{"compound": "Ba5SrSSe3Te2", "space_group": "Cm", "method": "PBEsol", "remark": "doubtful", "conduction-band effective mass [m_0]": 0.38}
{"compound": "LaAlSi2", "space_group": "P-3m1, No. 164", "method": "r2SCAN", "average volume per atom [Å³/atom]": 21.7, "experiment": "volume = 21.80 Å³/atom (diffraction)"}
{"compound": "Sc2CS", "space_group": "R3m", "system": "+2% biaxial strain in the (0001) plane", "method": "r2SCAN", "lattice strain perpendicular to the (0001) planes [%]": -0.705}
{"compound": "Li3As", "space_group": "Pm-3n, No. 223", "method": "PBEsol", "density [g cm⁻³]": 2.764, "⟨d_NN⟩ [Å]": 2.503, "length of lattice vector a [Å]": 4.863, "⟨d⟩ from the As site to its 12 NNs [Å]": 2.719, "experiment": "Li3As (hexagonal, P63/mmc): density = 2.42 g/cm³ (calculated from crystal structure)"}
{"compound": "ordered PbS0.8Te0.2", "space_group": "R-3m, No. 166", "method": "LDA", "formation energy [eV/atom]": -0.57}
{"compound": "LaAg2Al2", "space_group": "I4/mmm, No. 139", "system": "uniaxially strained by +3% along [110], zero transverse strain", "method": "PBEsol", "softest optical mode frequency at q = 0 (negative if unstable) [1/cm]": 46.90}
{"compound": "KLi2SbS4", "space_group": "I-42m, No. 121", "system": "shear strain of +3% between the [110] and [001] directions", "method": "HISS", "theoretical E_g^dir [eV]": 3.770}
{"compound": "In2Ga2AsP2Sb", "space_group": "P2", "system": "at 1 GPa", "method": "r2SCAN", "average volume per atom [Å³/atom]": 25.3}